compound & symmetry & system & method & remark & result & lab value \\
\hline
W2RuCu & Cmmm, #65 & - & DFT (PBEsol) & without LO-TO splitting & highest-frequency Γ mode without LO–TO splitting 241 cm-1 & - \\
TaCr2N & Cmmm, #65 & - & r2SCAN meta-GGA & - & ΔHf -0.3 eV/atom & - \\
Ti2Ni2Ga & Cmmm, #65 & - & DFT (PBEsol) & without LO-TO splitting & highest-frequency Γ mode without LO–TO splitting 282 cm-1 & - \\
MoNiCu2 & P4mm, #99 & - & DFT (PBEsol) & - & cell volume per atom 12 Å³ per atom & - \\
CdZn2S3 & P3m1, #156 & under biaxial strain of +2.4% in the (11-20) plane, other dimensions fixed & GLLB-SC & - & calculated lowest direct bandgap 2.567 eV & - \\
CaCl2-type platinum dioxide & - & -4.5% [001] uniaxial strain & WC & - & strain energy per atom 23.76 meV/atom; σ_uniaxial (tensile > 0) -15.32 GPa & - \\
ZnIr2Se4 & Fd-3m, #227 & - & DFT (PBEsol) & doubtful & static relative permittivity 16 & - \\
In4P3As & P3m1 & - & DFT (PBEsol) & doubtful: the gap is so narrow that the bands may be inverted & conduction-band effective mass 0.03 m_e & - \\
NaAlHfPbO6 & R3, #146 & - & HISS+SOC & - & Γ-point frequency of the computational cell's topmost phonon branch 780.0 cm-1; ΔE_mix vs. R3 NaAlPb2O6 and R3 NaAlHf2O6 4.593 meV/atom & - \\
PdNiGe & P4/nmm, #129 & - & HISS & - & minimum optical phonon frequency ω_min at the Γ point (imaginary modes negative) 110.4 cm-1 & - \\
CS2 & Cmce & at 6 GPa & PET-OMAD-S+D3(BJ) (machine-learned potential) & without LO-TO splitting & highest-frequency Γ mode without LO–TO splitting 1558 cm-1 & CS2 (Cmce) at ambient pressure: highest zone-centre phonon 1530 cm⁻¹ (ATR infrared) \\
Ta2W4Mo & R-3m, #166 & - & BEEF-vdW & - & mean density of states in a window of roughly ±0.2 eV centred on EF 0.400 states/eV per atom & - \\
YNbO4 (yttrium niobate) & P2/c, #13 & - & r2SCAN meta-GGA & - & cell volume per atom 12 Å³ per atom & YNbO4 (C2/c): volume 12.22 Å³/atom (diffraction) \\
Zr2MoB6 & P6/mmm & - & DFT (PBEsol) & - & cell volume per atom 10 Å³ per atom & - \\
HfCo3 & Pm-3m, #221 & - & HSE06 hybrid DFT & doubtful: the run may have ended in a false, metastable or unconverged electronic or spin state & net magnetization 0.8 Bohr magnetons per atom & HfCo3 (C15, Fd-3m): saturation moment per atom 0.09 μB \\
Cu2ZnGeSe4 (copper zinc germanium selenide) & I-4, #82 & - & HSE06 hybrid DFT & - & calculated energy gap 1.0 eV & band gap 1.38 eV (powder, diffuse reflectance) \\